First-principles data

Q: What does r²SCAN give for rhombohedral GaSnO$_{2}$ (R$\bar{3}$m)?
A: The magnetic moment is 0.00 μB/atom.

Q: What does r²SCAN give for the (001) surface plane of monoclinic AuHf$_{30}$SbC$_{15}$TeBr$_{28}$ (Cm)?
A: The specific surface energy is 0.07 J m⁻².

Q: What does r²SCAN give for the (310) surface plane of tetragonal Hf$_{5}$BN$_{4}$ (I4/m)?
A: The specific surface energy is 1.72 J m⁻².

Task: estimate the r²SCAN result for triclinic Pb$_{12}$Ti$_{11}$TcO$_{35}$F (P1) (remark: the magnetic order is undecided).
Answer: magnetic moment 0.07 μB/atom

Q: What does r²SCAN+rVV10 give for the (10$\bar{2}$) surface plane of monoclinic TaOI$_{3}$ (P2$_{1}$/m)?
A: The specific surface energy is 0.12 J m⁻².

Task: estimate the r²SCAN result for the (111) surface plane of orthorhombic Zr$_{2}$Si$_{3}$ (Pmma).
Answer: vacuum work function 4.16 eV

Q: What does r²SCAN give for monoclinic Sc$_{2}$WO$_{6}$ (P2$_{1}$/c)?
A: The formation enthalpy is -3.17 eV atom⁻¹.

Task: estimate the r²SCAN result for the (01$\bar{1}$2) surface plane of trigonal Sr$_{2}$LaN$_{2}$Cl (P$\bar{3}$m1).
Answer: ionization potential 2.73 eV

Task: estimate the HSE06 result for zincblende MgTe.
Answer: calculated band gap E$_{g}$ 3.27 eV
As measured, it has a band gap of 3.5 eV (quoted in the Experimental column of Table 1).

Task: estimate the r²SCAN result for the (051) surface plane of orthorhombic Zr$_{5}$In$_{7}$Ga$_{5}$Sn$_{3}$ (F222).
Answer: vacuum work function 4.11 eV

Q: What does r²SCAN give for NbCoAl (Pnma)?
A: The shear modulus is 99 GPa and the Young's modulus is 251 GPa.

Q: What does r²SCAN give for tetragonal Co$_{18}$Au$_{20}$Ge$_{3}$ (I4/mmm)?
A: The formation enthalpy is 0.04 eV atom⁻¹.

Task: estimate the r²SCAN result for monoclinic Cs$_{3}$Ta$_{2}$As$_{4}$O$_{12}$Cl (C2/m).
Answer: theoretical density 4.87 g/cm3, ΔE vs. competing phases 25 meV/atom and atomization energy per atom 5.03 eV atom⁻¹

Q: What does r²SCAN+rVV10 give for monoclinic K$_{2}$Ag$_{8}$MnAl$_{5}$F$_{28}$ (P2) (remark: the magnetic order is undecided)?
A: The magnetic moment is 0.09 μB/atom.

Task: estimate the r²SCAN result for monoclinic CuAlGe$_{2}$N$_{4}$ (Pc).
Answer: calculated band gap E$_{g}$ 1.19 eV

Task: estimate the the study of adsorption in HSE06+D4 (starting from r²SCAN's structures) result for the (100) surface plane of monoclinic Ga$_{4}$Al$_{2}$O$_{9}$ (C2/m) (remark: at this coverage).
Answer: adsorption energy ΔE_H calculated with HSE06+D4 1.52 eV

Q: What does r²SCAN give for rhombohedral HfW$_{3}$C$_{4}$ (R3m)?
A: The compression modulus is 357 GPa.

Q: What does r²SCAN give for trigonal PbIr$_{2}$O$_{6}$ (P$\bar{3}$1m)?
A: The theoretical density is 9.38 g/cm3, the ΔE vs. competing phases is 73 meV/atom, the atomization energy per atom is 4.71 eV atom⁻¹ and the N(E$_{F}$) is 0.35 per eV per atom.

Task: estimate the r²SCAN result for monoclinic ordered Hf$_{0.5}$Ti$_{0.5}$O$_{2}$ (C2).
Answer: formation enthalpy -3.53 eV atom⁻¹
Experimentally, HfTiO4 (orthorhombic alpha-PbO2 type, disordered, Pbcn) has a formation enthalpy of -2034 kJ/mol, or -3.513 eV/atom (powder, 298 K, oxide-melt solution calorimetry with tabulated oxide enthalpies).

Task: estimate the r²SCAN result for rhombohedral Sc$_{2}$SiTe (R$\bar{3}$m).
Answer: compression modulus 72 GPa

Q: What does r²SCAN give for triclinic PbBi$_{6}$O$_{4}$(PO$_{4}$)$_{4}$ (P$\bar{1}$)?
A: The formation enthalpy is -1.95 eV atom⁻¹.

Task: estimate the r²SCAN+rVV10 result for monoclinic Rb$_{12}$K$_{12}$AgO$_{6}$Cl$_{11}$ (C2).
Answer: compression modulus 19 GPa

Task: estimate the r²SCAN result for monoclinic Y$_{3}$NiSi$_{3}$ (C2/m).
Answer: mean E$_{vac}$ for a set of vacancies 2.02 eV

Task: estimate the r²SCAN result for the (210) surface of In3GaN4 (Pmn21).
Answer: ionization potential 5.33 eV